DFT results

With r2SCAN+rVV10, we obtain for Ta2MgBa3O9 in P-3m1, no. 164 a theoretical electronic band gap of 3.9 eV.

With PBE0, we obtain for monoclinic VLaO4 a theoretical electronic band gap of 6.0 eV. Experiment gives it a band gap of 3.5 eV (monoclinic monazite, powder).

With PBEsol-1/2, we obtain for cubic SrF2 (with r2SCAN cell and atomic positions) a theoretical electronic band gap of 10.7 eV.

Calculations on rock-salt LiH (with r2SCAN cell and atomic positions) with QSGW with the vertex yield a theoretical electronic band gap of 5.6 eV.

With HSE06, we obtain for Mo3Ni2O8 in P6_3mc, no. 186 (at the r2SCAN+U geometry) a theoretical electronic band gap of 2.8 eV. In the lab, it shows a band gap of 1.7 eV (polar hexagonal A2Mo3O8 (kamiokite type), single crystal, optical transmittance).

With mBJ, we obtain for γ-PbCsI3 in Pnma, no. 62 (at the r2SCAN+rVV10 geometry) a theoretical electronic band gap of 2.3 eV.

Calculations on Hg6Cs2S7 in P4_2nm, no. 102 (at the r2SCAN+rVV10 geometry) with LC-ωPBE yield a theoretical electronic band gap of 6.2 eV. Measurements on it find a band gap of 1.63 eV (single crystal, direct, undoped).

With HSE06, we obtain for cubic SnCsCl3 in Pm-3m, no. 221 (at the r2SCAN+rVV10 geometry) a theoretical electronic band gap of 1.1 eV. In experiments on it, the optical gap is 2.83 eV (at room temperature, by diffuse reflectance, on a powder).